trigonal Ir2CaO6 (space group P-31m) by r2SCAN -> magnetic moment 0.00 μB/atom
monoclinic CoZn2TeO6 (space group C2/c) by r²SCAN+U -> magnetic moment 0.00 μB/atom
alpha-quartz-type ferric orthophosphate (space group P3121) by r²SCAN+U -> magnetic moment 0.00 μB/atom
tetragonal Cu2YO4 (space group I41/a) by r2SCAN -> magnetic moment 0.00 μB/atom
triclinic Cr3P4O14 (space group P-1) by r²SCAN+U -> magnetic moment 0.10 μB/atom
Zn2AlCr3S8 (space group R-3m) by r2SCAN -> magnetic moment 0.00 μB/atom
monoclinic V2Te9 (space group C2/c) by r²SCAN+rVV10 -> magnetic moment 0.00 μB/atom
monoclinic SrCo3P4O14 (space group P21/c) by r²SCAN+U -> magnetic moment 0.00 μB/atom
monoclinic Mn4Ca5O9 (space group Cm) by r²SCAN+U -> magnetic moment 0.00 μB/atom
monoclinic Mn4SrO8 (space group C2/m) by r²SCAN+U -> magnetic moment 1.08 μB/atom
tetragonal Bi2Mn3Sr2O2 (space group I4/mmm) by r2SCAN -> magnetic moment 0.00 μB/atom
γ-sodium ferrite by r²SCAN+U -> magnetic moment 0.00 μB/atom [measured: NaFeO2 (R-3m): saturation moment per atom 1.25 μB (in a saturating field, pulsed-field magnetization to 25 T)]